Simulation summary

When stishovite (SiO2) (+2% axial strain in the [100] direction) is calculated with BKS (force field), the mean atomic volume is 7.7 Å³/atom. In the lab, unstrained SiO2 (P42/mnm) shows a volume of 7.75 Å³/atom (diffraction).
We ran DFT-PBEsol on tetragonal Zn2MgO3 (I-4m2) (+4.5% axial strain in the [001] direction) and found that its CBM effective mass is 0.22 m0.
We ran DFT-PBEsol on trigonal InScYN3 (P3m1) and found that its bulk modulus B_0 is 185 GPa.
We ran DFT-PBEsol on hcp Re (-3% equibiaxial strain in (10-10)) and found that its unit-cell edge length c is 4.309 Å, its density is 21.99 g cm⁻³, its mean NN distance is 2.668 Å, its shortest Re nearest-neighbour distance is 2.668 Å, its maximum distance from Re to its first-shell neighbors is 2.786 Å and its perpendicular strain ε_⊥ along the (10-10) normal is 2.681 %. As measured, unstrained Re (hcp, P63/mmc) has a = 2.76, c = 4.46 Å (298 K). As measured, unstrained Re (hexagonal, P63/mmc) has a density of 21.04 g/cm³ (293 K).
When calcite-type MgCO3 (pressurized to 9 GPa) is calculated with DFT-PBEsol, the calculated band gap is 5.06 eV.
When chalcopyrite CdSiAs2 is calculated with DFT-PBEsol, the density is 5.067 g cm⁻³, the mean NN distance is 2.435 Å, the cell parameter a is 5.886 Å, the unit-cell edge length c is 10.98 Å and the mean Si-site bond distance (CN = 4) is 2.371 Å. Measurements on it find a density of 5.117 g/cm³ (chalcopyrite, X-ray) and a = 5.884, c = 10.882 Å (chalcopyrite, 298 K).
When cubic Mg3BaS4 (Pm-3m) is calculated with PBE0@PBE, the calculated band gap is 2.83 eV.
When hexagonal ordered W0.5Mo0.5N (P-6m2) is calculated with DFT (r2SCAN), the heat of formation is -0.37 eV per atom.
When YSi2 (P6/mmm) (on the lattice of YGa2) is calculated with DFT (r2SCAN), the density of states within about 0.2 eV of the Fermi energy is 0.576 states/eV per atom, the ⟨v_F⟩ is 7.336 10⁵ m/s, the polarization-averaged intraband plasma energy is 6.963 eV, the bare in-plane plasma frequency ω_p,ab is 7.788 eV, the c-axis unscreened plasma energy is 4.915 eV and the direction-averaged ρλ is 8.389 10⁻¹⁶ Ω m².
We ran DFT (r2SCAN) on NbVB (P3m1) and found that its density of states within about 0.2 eV of the Fermi energy is 0.693 states/eV per atom, its ⟨v_F⟩ is 3.539 10⁵ m/s, its polarization-averaged intraband plasma energy is 4.489 eV, its bare in-plane plasma frequency ω_p,ab is 4.897 eV, its c-axis unscreened plasma energy is 3.533 eV and its direction-averaged ρλ is 9.549 10⁻¹⁶ Ω m².
We ran DFT-PBEsol on bcc Li (pressurized to 0.5 GPa) and found that its cell parameter a is 3.394 Å, its density is 0.590 g cm⁻³, its mean NN distance is 2.939 Å, its shortest Li nearest-neighbour distance is 2.939 Å, its maximum distance from Li to its first-shell neighbors is 2.939 Å and its volume change is -3.393 %. Measurements on Li (bc cubic, Im-3m) at ambient pressure find a density of 0.534 g/cm³ (293 K). Measurements on Li (bcc, Im-3m) at ambient pressure find a = 3.509 Å (293 K).
We ran DFT-PBEsol on zinc-blende BP (F-43m) (remark: without LO-TO splitting) and found that its top zone-centre optical mode is 810 cm-1. In experiments on it, the highest zone-centre phonon is 794 cm⁻¹ (zinc blende, 300 K, Raman scattering).